Crystal, Symmetry, System, experimental value, Functional, Remark, Result
(100) Bi2MnCa surface, "P4/nmm, No. 129", 6.8 Å thick, -, PBEsol, not the ground state, net spin moment 0.60 μB/atom
(110) SnNi2Li surface, "Fm-3m, No. 225", 4.2 Å thick, -, PBE, -, mean NN distance 2.530 Å; height difference between the highest and lowest nuclei in the film 3.145 Å; shortest interatomic distance 2.512 Å
Si4Ge3C, P-43m, -, -, PBEsol, -, mean atomic volume 18.1 Å³/atom
Sn2ZnMgO6, "R3, No. 146", -, -, mBJ, -, CBM effective mass 0.34 mₑ
SnSi5C6, "P3m1, No. 156", "neutral V_Si (site 5 of 5), periodic cell with 36 atoms", -, r2SCAN0, "doubtful: the moment doesn't fit the electron count, so bands are partly filled on this k-mesh", computed largest Eg near the Fermi energy 0.488 eV; computed ε(lowest unoccupied) − ε(highest occupied) 0.000 eV; total magnetization of the cell 1.5 μB; largest local spin magnetic moment μ_spin 0.411 μB
(11-20) CdGeO3 surface, "R-3c, No. 167", 10.6 Å thick, -, HSE06@PBE, "doubtful: the cells may differ in a second way, such as a distortion that only some of them made, so their differences needn't come from the stated change", EA 4.84 eV
MoNbN2, "P6_3/mmc, No. 194", "Hf_Nb, 1 out of 8", -, PBE, -, mean density of states in a window of roughly ±0.4 eV centred on EF 0.323 states/eV per atom
PdNiGeSi, P21/m, "(001) surface, 6.0 Å film", -, r2SCAN+rVV10, -, mean density of states in a window of roughly ±0.2 eV centred on EF 0.460 states/eV per atom
CoMnP, "Pnma, No. 62", -, volume 11.68 Å³/atom (diffraction), SevenNet-l3i5 (machine-learned potential), -, mean atomic volume 11.3 Å³/atom
GaInSSe, "P3m1, No. 156", "two-dimensional structure, 4 layers thick", -, PBE+D3(BJ), -, energy of cleavage 0.29 J/m2
Rh2SrGe2, "I4/mmm, No. 139", -, -, PET-OMat-S (machine-learned potential), -, ΔHf -0.77 eV atom⁻¹
(001) FeB-type TiB surface, -, 6.7 Å thick, -, PBE, -, mean density of states in a window of roughly ±0.2 eV centred on EF 0.768 states/eV per atom
Sc4AlN5, "I4/m, No. 87", -, -, HSE06, -, computed minimum direct band gap 2.268 eV
(11-20) GaInN2 surface, "P3m1, No. 156", 10.1 Å thick, -, HSE06@PBE, -, ionisation energy 6.08 eV
Ag2GaAlO4, P-3m1, "(11-20) surface, 4.5 Å film", -, PBE, -, E_surf 1.02 J/m2
(100) α-RbC2N3 surface, -, 8.6 Å thick, -, PW91, -, EA 1.75 eV
(111) vacancy-ordered double perovskite SnCs2Cl6 surface, -, 12.4 Å thick, -, PBEsol+D3(BJ), -, ionisation energy 6.79 eV
(111) Ti surface, "Fm-3m, No. 225", 9.5 Å thick, "Ti (phase not stated): mean surface energy 1.7 J/m² (high temperature, printed temperature unit doubtful)", LDA, doubtful: it includes the strain energy of another functional's geometry, E_surf 2.03 J/m2
orthorhombic CrI2, -, "two-dimensional structure, 4 layers thick", -, PBE+D3(BJ), -, energy of cleavage 0.29 J/m2
Al2InP3, "P3m1, No. 156", -, -, PBE+D3, -, computed largest Eg near the Fermi energy 1.340 eV; computed ε(lowest unoccupied) − ε(highest occupied) 1.340 eV
InGaS2, R3m, "sheet, 1 layer", -, PBE+D3(BJ), -, ΔHf -0.56 eV atom⁻¹
CoCr3S4Br4, -, two-dimensional structure, -, HSE03, -, ionisation energy 6.77 eV
Ga3PAs2, P3m1, "S substituting for P, 1 in 4", -, PBEsol, -, ΔE_sub 0.40 eV
Sc3Y2N5, -, "(100) surface slab, film thickness ~10 Å, {211}-oriented with respect to the parent cubic axes, In in place of the outermost Y", -, PBE, -, mean density of states in a window of roughly ±0.2 eV centred on EF 0.483 states/eV per atom
Nb2LiNaO6, "R3, No. 146", -, -, r2SCAN, -, arithmetic mean of the Voigt and Reuss shear moduli 41.59 GPa; Hill-averaged Young's modulus 107.7 GPa; LiNbO3–NaNbO3 mixing energy (R-3 endmembers as reference) 8.409 meV/atom; νH 0.294; polycrystalline longitudinal sound velocity 5.742 km/s; S-wave velocity of the polycrystalline material 3.100 km/s
GeSb2Se4, R3m, "sheet, 1 layer", -, HSE06, -, computed Eg 0.30 eV
AlInCu2Se4, "I-4, No. 82", "neutral V_In, 32 atoms per supercell, pure elements as reference", -, PET-MAD-S 1.6 (machine-learned potential), -, defect formation enthalpy ΔHf 2.56 eV
GeSi7, "P3m1, No. 156", "Sn_Ge, 1 out of 4", -, GFN1-xTB (tight binding), -, computed largest Eg near the Fermi energy 0.205 eV; computed ε(lowest unoccupied) − ε(highest occupied) 0.205 eV
Sn2Si4C3Ge3, Cm, -, -, PET-OMat-S (machine-learned potential), -, arithmetic mean of the Voigt and Reuss shear moduli 38.35 GPa; Hill-averaged Young's modulus 100.9 GPa; νH 0.316; estimated Vickers hardness (empirical correlation) 5.791 GPa; polycrystalline longitudinal sound velocity 5.429 km/s; S-wave velocity of the polycrystalline material 2.817 km/s
(0001) lonsdaleite-type Sn surface, -, "hydrogen-terminated film, 7.6 Å thick", -, r2SCAN, -, nucleus-to-nucleus film thickness excluding hydrogen atoms 4.647 Å; shortest distance between non-H atoms 2.822 Å
(11-20) Al4P3As surface, "R3m, No. 160", 5.9 Å thick, -, PBE+D3, doubtful: it includes the strain energy of another functional's geometry, E_surf 1.09 J/m2
NiCoTiSi6, "P3m1, No. 156", "Ge_Si (next to 3 Co, 6 Si and 1 Ti), 1 out of 24", -, PBE, -, a-axis lattice constant 3.701 Å; c lattice constant 10.88 Å; average distance from the impurity site to the 10 nearest atoms 2.619 Å; ΔV_atom/V_atom 0.630 %